Within SCAN, Ir4In4AlB (C2/m, no. 12) is found to have a density of states within about 0.4 eV of the Fermi level of 0.326 states/eV per atom.
Sn4S5 (I4/m, no. 87) (+2.4% biaxial strain in the (110) plane, other dimensions held) was studied in r²SCAN, where its density of states within about 0.2 eV of the Fermi level equals 0.410 states/eV per atom, its energy relative to the unstrained cell equals 9.681 meV/atom and its mean in-plane stress, positive in tension equals 2.006 GPa.
BaAgBiSeS2 (Pm) was studied in HSE, where its volume equals 27.4 Å³ per atom.
GaY2Ag (Fm-3m, no. 225) was studied in GGA-PBEsol, where its formation energy equals -0.50 eV per atom.
Within r²SCAN, In2SbP (Cm, no. 8) is found to have a formation energy of -0.25 eV per atom.
Within r²SCAN+SOC, IrSbP (P21/c, no. 14) (+3% biaxial strain in the (001) plane, other dimensions held) is found to have an energy relative to the unstrained cell of 40.14 meV/atom and a mean in-plane stress, positive in tension of 10.60 GPa.
Within GGA-PBEsol, MgHgO2 (R-3m, no. 166) is found to have a volume of 13.3 Å³ per atom.
Within LDA (VWN), Ti2Ru (I4/mmm, no. 139) is found to have a density of states within about 0.2 eV of the Fermi level of 1.028 states/eV per atom and a mean Fermi velocity of 3.019 10⁵ m/s.
Within HSE, HfPtAg (I4mm, no. 107) is found to have a formation energy of -0.76 eV per atom.
Within HSE, SrNbNO2 (I4cm) (+1% uniaxial strain along [110]) is found to have a lowest optical phonon at the zone centre (negative if imaginary) of 48.24 cm⁻¹.
Within rigid-ion Morse (force field), CaZrSi2O7 (C2, no. 5) is found to have a volume of 12.6 Å³ per atom. Measurements on it find a volume of 12.38 Å³/atom (diffraction).
Within GGA-PBEsol, HgZnCdSe3 (Cc, no. 9) (+1% uniaxial strain along [010]) is found to have an energy relative to the unstrained cell of 0.424 meV/atom and a uniaxial stress, positive in tension of 0.517 GPa.
Within rigid-ion Morse (force field), SnGeSiO6 (P312, no. 149) (-4.5% biaxial strain in the (0001) plane) is found to have a volume of 9.3 Å³ per atom.
Within r²SCAN, NaTlS (P3m1, no. 156) is found to have a lowest optical phonon at the zone centre (negative if imaginary) of 99.86 cm⁻¹, a mean electronic relative permittivity of 5.723, a long-wavelength refractive index (mean over directions) of 2.392 and a birefringence (extraordinary less ordinary index) of -0.197.
chalcopyrite ZnSiP2 (I-42d) was studied in GGA-PBEsol, where its formation energy equals -0.31 eV per atom. Experiment gives it a formation enthalpy of -123.9 kJ/mol.
YSc3InN5 (Imm2, no. 44) was studied in r²SCAN, where its electron effective mass equals 0.34 electron masses.
CuSiO3 (Pmma, no. 51) (-0.5% biaxial strain in the (001) plane) was studied in HSE06+D3(BJ) (remark: not the ground state; without LO-TO splitting), where its highest zone-center phonon equals 1119 cm⁻¹.
Hf2ZrRuN4 (P-6m2, no. 187) was studied in AM05, where its density of states within about 0.2 eV of the Fermi level equals 0.561 states/eV per atom.
Within Stillinger-Weber (force field), CdZn4Se2Te3 (R3m) is found to have a shear modulus (Hill average) of 26.87 GPa, a Young's modulus (Hill average) of 70.38 GPa, an elastic constant C11 of 99.18 GPa, an elastic constant C12 of 44.35 GPa, an elastic constant C13 of 40.72 GPa and an elastic constant C33 of 104.7 GPa.
Within HSE, Sr2Pd2Ag (Immm, no. 71) is found to have a computed band gap of 0.00 eV.
Within r²SCAN, YNbSi (P4/nmm) (remark: without LO-TO splitting) is found to have a highest zone-center phonon of 311 cm⁻¹.
Sr2AuP (R3m, no. 160) was studied in MS2 (remark: doubtful: it includes the strain energy of another functional's geometry), where its formation energy equals -0.82 eV per atom.
Within BLYP, Zr2AlN (R-3m, no. 166) is found to have a computed band gap of 0.00 eV.
Within MACE-MPA-0 (machine-learned potential), InGa6As4Sb3 (Cm, no. 8) (remark: without LO-TO splitting) is found to have a highest zone-center phonon of 232 cm⁻¹.
Within mBJ, AuGaTe2 (I-42d, no. 122) (on the lattice of AgGaTe2) (remark: doubtful: so small a gap may close between the k-points) is found to have a computed band gap of 0.06 eV.
Sr3STe2 (I4/mmm, no. 139) was studied in MN15, where its computed band gap equals 3.58 eV.
Within r²SCAN, NaLiSrBr4 (Cm, no. 8) (at 2 GPa) (remark: without LO-TO splitting) is found to have a highest zone-center phonon of 274 cm⁻¹.
tetragonal SrZrO3 (I4/mcm, no. 140) was studied in r²SCAN+D3(BJ)-ATM, where its static dielectric constant equals 42.2. In the lab, SrZrO3 (Pnma) shows a static permittivity of 38 (ceramic, 293 K, at 1 MHz).
thortveitite-type Co2As2O7 (at 10 GPa) was studied in HSE, where its lattice constant a equals 6.393 Å, its lattice constant b equals 8.264 Å, its lattice constant c equals 4.716 Å, its density equals 5.154 g/cm³, its mean distance to the nearest neighbour equals 1.729 Å and its change in volume equals -7.040 %.
Mg2LaHgP3 (P63/mmc, no. 194) was studied in HSE (remark: doubtful), where its electron effective mass equals 0.54 electron masses.
211 MAX phase V2AlC (-1.5% biaxial strain in the (11-20) plane) was studied in LDA, where its volume equals 11.2 Å³ per atom.
CsK2Br3 (Immm) (at 4 GPa) was studied in GW (G₀W₀@HSE06), where its computed band gap equals 7.41 eV.